First-principles data

[HSE06 hybrid DFT] wurtzite boron phosphide, (11-20)-plane biaxial strain: -3.6%, cell clamped out of plane: theoretical direct band gap = 3.182 eV [experimental value: BP (F-43m): smallest direct gap 4.25 eV (film, photo- and electroreflectance)]
[rev-vdW-DF2] Al2GaN3 (I4/mmm), +3% strain along the [100] axis, no transverse cell relaxation: theoretical direct band gap = 2.863 eV [experimental value: Al2GaN3 (alloy, P63mc): band gap 4.87 eV (film, optical transmittance and reflectance)]
[HSE06@PBE] CsAu (Pm-3m), +2.4% biaxial strain in the (110) plane, other dimensions held: theoretical direct band gap = 1.613 eV
[HSE06@PBE] cooperite (platinum monosulfide): theoretical direct band gap = 1.573 eV [experimental value: band gap 1.4 eV (powder, diffuse reflectance)]
[GW (G₀W₀@PBE)] wurtzite silicon carbide, under 2 GPa pressure: theoretical direct band gap = 5.017 eV [experimental value: SiC (3C, F-43m) at ambient pressure: smallest direct gap 5.8 eV (X5v-X1c critical point transition, assigned with band calculation, reflectivity)]
[HSE06@PBE] fluorite cadmium(II) fluoride (Fm-3m), +1.6% (001) biaxial strain: theoretical direct band gap = 5.519 eV [experimental value: unstrained CdF2 (Fm-3m): smallest direct gap 8.4 eV]
[HSE06@PBE] B1 cesium fluoride, -3% (001) biaxial strain: theoretical direct band gap = 7.550 eV
[HSE06@PBE] zinc-blende aluminium phosphide (F-43m), +3% (001) biaxial strain: theoretical direct band gap = 3.697 eV [experimental value: unstrained AlP (F-43m): smallest direct gap 3.6 eV (298 K)]